hafnium tantalum titanium silicide (HfTaTi2Si4) (Pmmm) was studied in DFT (r2SCAN) (remark: doubtful: it includes the strain energy of another functional's geometry), where its heat of formation equals -0.41 eV atom⁻¹.

GeSn5N8 (I-4) was studied in PET-OMat-S (machine-learned potential), where its heat of formation equals 0.24 eV atom⁻¹.

indium gallium selenide (InGaSe2) (P4/mmm) was studied in DFT-LDA, where its heat of formation equals -0.40 eV atom⁻¹.

Within DFT-LDA, tr3-calcium disilicide (started as R-3m (form 1)) is found to have a heat of formation of -0.48 eV atom⁻¹. Measurements on CaSi2 (C12, R-3m) find a formation enthalpy of -151 kJ/mol (298 K).

cobalt nickel silicide (CoNiSi4) (R-3m) was studied in DFT (PBE), where its heat of formation equals -0.44 eV atom⁻¹.

Fe3Al (Fm-3m) was studied in PET-OMat-S (machine-learned potential), where its heat of formation equals -0.19 eV atom⁻¹. As measured, Fe3Al (Fm-3m) has a formation enthalpy of -78 kJ/mol (assessed experimental data).

MgCdSeTe (Pmm2) was studied in PET-OMat-S (machine-learned potential), where its heat of formation equals -0.79 eV atom⁻¹.

Ru4GeSi3 (R3) was studied in DFT-LDA, where its heat of formation equals -0.57 eV atom⁻¹.